DFT results

We ran DFT (r2SCAN) on monoclinic cesium barium zirconium oxide (CsBa6Zr7O21) (P2/m, no. 10) (remark: the magnetic order is undecided) and found that its largest atomic moment is 0.08 μB, its magnetisation is 0.02 T, its size of the spin polarisation at Fermi level is 61 % and its lead of parallel spins over the best other order is 1 meV per magnetic atom.
We ran HSEsol on In17TaSb6S36 (Pm) (remark: the magnetic order is undecided) and found that its largest atomic moment is 0.79 μB and its magnetisation is 0.02 T.
When Hf2Ru5Ga2 (P-3m1) is calculated with DFT (r2SCAN) (remark: the magnetic order is undecided), the largest atomic moment is 1.74 μB, the magnetisation is 0.16 T, the size of the spin polarisation at Fermi level is 3 % and the lead of parallel spins over the best other order is 0.0 meV per magnetic atom.
We ran DFT (r2SCAN) on rhombohedral Co4Si3B (R3, no. 146) (remark: the magnetic order is undecided) and found that its largest atomic moment is 0.59 μB, its magnetisation is 0.00 T, its size of the spin polarisation at Fermi level is 0.00 % and its lead of parallel spins over the best other order is -4 meV per magnetic atom.
We ran DFT (r2SCAN) on monoclinic chromium cobalt silicide (CrCoSi2) (P2_1, no. 4) and found that its largest atomic moment is 0.75 μB, its magnetisation is 0.21 T, its size of the spin polarisation at Fermi level is 38 % and its lead of parallel spins over the best other order is 11 meV per magnetic atom.
When monoclinic Ba2La2FeCrTi2O12 (Pm, no. 6) is calculated with DFT (r2SCAN) (remark: the magnetic order is undecided), the largest atomic moment is 3.89 μB, the magnetisation is 0.09 T and the lead of parallel spins over the best other order is -21 meV per magnetic atom.
We ran DFT (r2SCAN) on tetragonal Ni-Rh-Ga compound Ni5Rh2Ga (P4/mmm, no. 123) and found that its largest atomic moment is 1.06 μB, its magnetisation is 0.63 T, its size of the spin polarisation at Fermi level is 61 % and its lead of parallel spins over the best other order is 11 meV per magnetic atom.
When TiFeCo2 (P4/mmm) is calculated with DFT (r2SCAN), the largest atomic moment is 3.14 μB, the magnetisation is 1.34 T, the size of the spin polarisation at Fermi level is 36 % and the lead of parallel spins over the best other order is 11 meV per magnetic atom.
We ran DFT (r2SCAN) on monoclinic barium ruthenium oxide (Ba2Ru3O10) (C2/m, no. 12) and found that its largest atomic moment is 1.12 μB, its magnetisation is 0.01 T and its size of the spin polarisation at Fermi level is 4 %.
We ran DFT (r2SCAN) on Ca5LaCoGe5 (P21/m) and found that its largest atomic moment is 1.47 μB, its magnetisation is 0.00 T, its size of the spin polarisation at Fermi level is 0.00 % and its lead of parallel spins over the best other order is -51 meV per magnetic atom.
When ZnCoS2 (I-42d) is calculated with DFT (r2SCAN), the largest atomic moment is 2.26 μB, the magnetisation is 0.00 T and the lead of parallel spins over the best other order is -113 meV per magnetic atom.
When orthorhombic cobalt copper germanide (CoCu49Ge6) (Pmm2, no. 25) is calculated with DFT (r2SCAN) (remark: the magnetic order is undecided), the largest atomic moment is 1.03 μB, the magnetisation is 0.02 T and the size of the spin polarisation at Fermi level is 6 %.
When CoMnO4 (Pmm2) is calculated with r2SCAN+U+rVV10, the largest atomic moment is 2.39 μB, the magnetisation is 0.20 T and the lead of parallel spins over the best other order is -24 meV per magnetic atom.
When Ni3Ga (Pm-3m) is calculated with DFT (r2SCAN), the largest atomic moment is 0.38 μB, the magnetisation is 0.25 T, the size of the spin polarisation at Fermi level is 59 % and the lead of parallel spins over the best other order is 29 meV per magnetic atom. Experimentally, Ni3Ga (Pm-3m) has a saturation moment per atom of 0.122 μB (doped with 1 at.% Fe; printed per Fe atom, magnetization).
When hexagonal Sc-Fe-Sn compound ScFe6Sn6 (P6/mmm, no. 191) is calculated with DFT (r2SCAN), the largest atomic moment is 2.70 μB, the magnetisation is 0.00 T, the size of the spin polarisation at Fermi level is 0.00 % and the lead of parallel spins over the best other order is -11 meV per magnetic atom.
When hexagonal vanadium manganese phosphide (VMnP) (P-62m, no. 189) is calculated with r2SCAN+rVV10, the largest atomic moment is 2.40 μB, the magnetisation is 0.23 T, the size of the spin polarisation at Fermi level is 9 % and the lead of parallel spins over the best other order is -145 meV per magnetic atom.
When La2MnHfO6 (P21/c) is calculated with r2SCAN+U, the largest atomic moment is 4.25 μB, the magnetisation is 0.00 T and the lead of parallel spins over the best other order is -2 meV per magnetic atom.
We ran DFT (r2SCAN) on L21 Rh2MnGe and found that its largest atomic moment is 3.87 μB, its magnetisation is 1.06 T, its size of the spin polarisation at Fermi level is 83 % and its lead of parallel spins over the best other order is 150 meV per magnetic atom. In the lab, it shows a saturation moment per atom of 1.16 μB (L2_1 Heusler).
When cubic Fe-Co-Ni-Ga compound FeCoNiGa (F-43m, no. 216) is calculated with DFT (r2SCAN), the largest atomic moment is 3.14 μB, the magnetisation is 1.34 T, the size of the spin polarisation at Fermi level is 37 % and the lead of parallel spins over the best other order is 95 meV per magnetic atom.
When rhombohedral Sc-Fe-Co compound Sc2Fe3Co (R-3m, no. 166) is calculated with DFT (r2SCAN), the largest atomic moment is 2.62 μB, the magnetisation is 0.91 T, the size of the spin polarisation at Fermi level is 19 % and the lead of parallel spins over the best other order is 202 meV per magnetic atom.
When hexagonal scandium cobalt boride (ScCo3B2) (P6/mmm, no. 191) is calculated with DFT (r2SCAN), the largest atomic moment is 0.55 μB, the magnetisation is 0.00 T, the size of the spin polarisation at Fermi level is 0.00 % and the lead of parallel spins over the best other order is -13 meV per magnetic atom.
When orthorhombic manganic oxide (Pbcn, no. 60) is calculated with DFT (r2SCAN), the largest atomic moment is 3.20 μB, the magnetisation is 0.00 T and the lead of parallel spins over the best other order is -47 meV per magnetic atom. In the lab, Mn2O3 (Pbca) shows an ordered moment of 3.3 μB (for Mn, 2 K, neutron powder diffraction).
We ran DFT (r2SCAN) on orthorhombic Ta-Mn-Al compound TaMnAl (Cmcm, no. 63) and found that its largest atomic moment is 2.91 μB, its magnetisation is 0.00 T, its size of the spin polarisation at Fermi level is 0.00 % and its lead of parallel spins over the best other order is -145 meV per magnetic atom.
We ran r2SCAN+rVV10 on triclinic Ag7CdMnIn7Te12Se4 (P1, no. 1) and found that its largest atomic moment is 4.30 μB, its magnetisation is 0.00 T and its lead of parallel spins over the best other order is -5 meV per magnetic atom.